Simulation summary

According to GGA-PBE, wurtzite InAs [P63mc] has a wavenumber of the lowest-lying optical phonon at the Brillouin zone centre (negative if imaginary) of 38.17 1/cm.
At the optB88-vdW level, WMoSe2Te2 [P-6m2] (remark: doubtful: the gap is so narrow that the bands may be inverted) shows an effective mass of electrons of 0.71 m0.
According to GGA-PBE, Ge3Si [P-3m1] (uniaxial strain ε = +1.6% along [0001]) has an average volume per atom of 23.2 Å³/atom.
According to SevenNet-0 (machine-learned potential), Hf4TiCN4 [R3m] has a second-order elastic constant C44 of 133.6 GPa, a polycrystalline Poisson's ratio ν (Hill average) of 0.320, a polycrystalline P-wave velocity of 5.809 km s⁻¹, a S-wave velocity of the polycrystalline material of 2.988 km s⁻¹ and a Debye temperature from elastic constants of 442.6 K. Measurements on Hf4TiCN4 (alloy, Fm-3m) find a Poisson's ratio of 0.25 (sound velocity).
At the PET-OMAD-S (machine-learned potential) level, alpha-Ta5Si3 [I4/mcm] (biaxially strained by +1.6% in the (001) plane) shows an average volume per atom of 15.9 Å³/atom. Experiment gives unstrained Ta5Si3 (I4/mcm) a volume of 15.44 Å³/atom (diffraction).
According to DFT-LDA, an isolated sheet of SnGeBi4Te8 (uniaxial strain εyy = -1%, y in-plane and ⊥ shortest lattice vector) has an E_strain of 0.590 meV/atom and a uniaxial membrane stress (negative in compression) of -0.828 N/m.
According to Tersoff (force field), SiO2 [C2] (biaxially strained by -2% in the (001) plane) has an E_strain of 5.075 meV/atom and a half-trace of the in-plane stress tensor (compression negative) of -2.145 GPa.
At the GGA-PBE level, an isolated sheet of CoNbS4 shows an electron affinity (EA) of 5.23 eV.
At the GGA-PBE level, InGaO3 [R32] (biaxially strained by -0.75% in the (10-10) plane) shows a wavenumber of the lowest-lying optical phonon at the Brillouin zone centre (negative if imaginary) of 124.8 1/cm, an ε∞ (isotropic average) of 4.905 and a static refractive index n(0) averaged over directions of 2.215.
At the MACE-MPA-0 (machine-learned potential) level, AuIn2Sn2 [Aea2] shows an average volume per atom of 25.8 Å³/atom.
At the GGA-PBEsol level, SrB6 [Pm-3m] (-0.8% uniaxial strain along [110]) shows an E_strain of 0.479 meV/atom and a uniaxial tensile stress (negative in compression) of -1.761 GPa.
At the PBE+D3(BJ) level, MoWS4 [C2/m] shows an a-axis lattice constant of 24.80 Å, a b of 3.152 Å, a lattice parameter c of 5.459 Å, a ρ of 6.510 g cm⁻³, a nearest-neighbor distance averaged over all atoms of 2.401 Å and a conventional unit cell angle β of 102.7 degrees.
At the GGA-PBE level, Er6Co2In [Immm] shows a formation enthalpy of -0.29 eV per atom.
According to PBE+D3(BJ), CdCaAsCl [P-6m2] (remark: doubtful: the gap is so narrow that the bands may be crossed or inverted) has a calculated E_gap of 0.07 eV.
At the GGA-PBE level, HfSnO4 [Cmmm] (-1% uniaxial strain along [010]) shows an E_strain of 1.640 meV/atom and a uniaxial tensile stress (negative in compression) of -3.881 GPa.
According to GGA-PBE, body-centered cubic Ni has a density of states N(E) averaged over approximately EF ± 0.2 eV of 1.616 states/eV per atom, a mean magnitude of the group velocity on the Fermi surface of 2.738 10⁵ m/s, a spin polarization P close to the Fermi level of -68.59 % and a maximum local spin moment of 0.616 μ_B. Measurements on Ni (Fm-3m) find an ordered moment of 0.6 μB (for Ni, reduced to saturation at 0 K).
At the non-SCC DFTB (tight binding) level, β-SiC (-3% equibiaxial strain in (001), other strain components zero) shows a wavenumber of the lowest-lying optical phonon at the Brillouin zone centre (negative if imaginary) of 953.3 1/cm.
According to r²SCAN, NbTiCN [Cm] has an average of the 6 shortest interatomic distances from the Nb site of 2.211 Å.
At the PET-OMAD-S+D3(BJ) (machine-learned potential) level, YScIn2N4 [R-3m] shows an average volume per atom of 12.3 Å³/atom.
At the GGA-PBEsol level, geikielite (MgTiO3) [R-3] (remark: doubtful) shows a directional harmonic mean hole mass ⟨1/mh*⟩⁻¹ of 2.356 m0.
According to DFT-LDA, SnGe3Se4 [Pm] (biaxially strained by -1.5% in the (001) plane) has a calculated minimum direct band gap of 0.548 eV.
According to r²SCAN+D3(BJ), cristobalite-type BPO4 [I-4] (biaxially strained by +2.25% in the (001) plane) has a calculated E_gap of 8.25 eV.
At the revTPSS level, Pd3Sn [P-6m2] (+2.4% biaxial strain in the (0001) plane, other dimensions held) shows a mean magnitude of the group velocity on the Fermi surface of 3.952 10⁵ m/s.
According to PET-OMAD-S (machine-learned potential), SrMg4Si3 [P4/mmm] has an average volume per atom of 21.6 Å³/atom.
According to HSE, WMoS2Te2 [P3m1] has a calculated E_gap of 0.92 eV.
At the GGA-PBE level, CoNiGeSi [P21] (biaxially strained by -0.5% in the (100) plane) shows an a-axis lattice constant of 4.588 Å, a b of 4.566 Å, a lattice parameter c of 4.562 Å, a ρ of 7.589 g cm⁻³, a nearest-neighbor distance averaged over all atoms of 2.357 Å and a shortest Ge–neighbor distance in the first coordination shell of 2.408 Å.
At the PW91+SOC level, BaK2S2 [P-3m1] shows a calculated E_gap of 2.84 eV.
According to r²SCAN, CsSnBr3 [Pm-3m] (lattice fixed to that of CsSnI3) has a polycrystalline Poisson's ratio ν (Hill average) of 0.183, a polycrystalline P-wave velocity of 2.136 km s⁻¹, a S-wave velocity of the polycrystalline material of 1.331 km s⁻¹ and a Debye temperature from elastic constants of 119.6 K.
According to MACE-MPA-0+D3(BJ) (machine-learned potential), ScB2AlN4 [P-42m] has a polycrystalline shear modulus in the Voigt-Reuss-Hill approximation of 86.88 GPa, a Hill Young's modulus EH of 232.5 GPa, a second-order elastic constant C11 of 297.9 GPa, a second-order elastic constant C12 of 200.9 GPa, a second-order elastic constant C13 of 189.4 GPa and a second-order elastic constant C33 of 413.4 GPa.
According to PBE+U, K4Mn2O5 [P21/c] has an a-axis lattice constant of 6.473 Å, a b of 6.194 Å, a lattice parameter c of 10.06 Å and a conventional unit cell angle β of 104.1 degrees.
According to vdW-DF, TaNb2WC2 [P3m1] has a density of states N(E) averaged over approximately EF ± 0.4 eV of 0.399 states/eV per atom.
According to rev-vdW-DF2, MoReTe4 [P-6m2] has an average volume per atom of 25.6 Å³/atom.